DFT results

* MnHgS2 in P3m1: PBEsol (remark: not the ground state) formation energy -0.28 eV per atom
* hafnium silicate (HfSiO4) in F-43m, +2% biaxial strain in the (001) plane: SevenNet-l3i5 (machine-learned potential) energy relative to the unstrained cell 4.389 meV/atom, mean in-plane stress, positive in tension 1.517 GPa
* Mg4CdS4Te in R3m: PBEsol+D3(BJ) calculated band gap 0.74 eV
* AlLa2As3 in P-6m2: r2SCAN (remark: doubtful: it includes the strain energy of another functional's geometry) formation energy -1.03 eV per atom
* TiHfPb2O6 in Pmm2: r2SCAN volume 13.6 Å³ per atom
* Al2GaSb3 in I-4m2, +0.5% uniaxial strain along [001]: PBE volume 30.5 Å³ per atom
* SnGe2N4 in Imma: LDA (remark: doubtful: it includes the strain energy of another functional's geometry) formation energy -0.21 eV per atom
* chromium disilicide (CrSi2) in P6422: PBEsol volume 11.6 Å³ per atom [experiment: volume = 12.02 Å³/atom (diffraction)]